| compound | space group | system | theory | remark | result | lab value |
|---|---|---|---|---|---|---|
| Ni9Pt2Fe | P4/mmm | +1% biaxial strain in the (110) plane | DFT-PBE | - | DOS near EF (about ±0.4 eV) 1.224 states/eV per atom; DOS spin polarization near EF -55.37 %; largest atomic spin magnetic moment 2.828 μB | - |
| marcasite FeS2 | - | - | DFT-PBE | - | calculated band-gap energy 0.86 eV | - |
| AlBNSb | P3m1 | - | DFT-r2SCAN | - | DOS near EF (about ±0.2 eV) 0.158 states/eV per atom | - |
| WS2 | - | two-dimensional structure, -0.8% biaxial strain in its plane | WC | without LO-TO splitting | highest Γ-point phonon frequency 439 1/cm | - |
| FeScO3 | R3m | - | DFT-PBEsol | - | net magnetization 0.50 Bohr magnetons per atom | - |
| Sc6GaAlC2 | P4/mmm | - | PBE+SOC | - | calculated band-gap energy 0.00 eV | - |
| PtK2C2 | P-3m1 | - | PET-OMat-S (machine-learned potential) | - | volume per atom 24.6 Å3/atom | - |
| tetragonal perovskite TiBaO3 | - | +0.75% biaxial strain in the (001) plane | GW (G0W0 from PBEsol) | - | calculated band-gap energy 3.36 eV | unstrained TiBaO3 (P4mm): band gap 3.2 eV |
| Ni5Pt | Pmmm | -3% uniaxial strain along [001] | DFT-PBE | - | volume per atom 11.7 Å3/atom | - |
| Cu2Sc | I4/mmm | at 15 GPa | DFT (LDA) | - | DOS near EF (about ±0.2 eV) 0.365 states/eV per atom; average vF 5.167 10⁵ m/s | - |
| LiBSe2 | P3m1 | - | DFT (LDA) | - | volume per atom 17.2 Å3/atom | - |
| Hg3SnSe2Te2 | C2/m | - | DFT-PBE | - | DOS near EF (about ±0.2 eV) 0.254 states/eV per atom | - |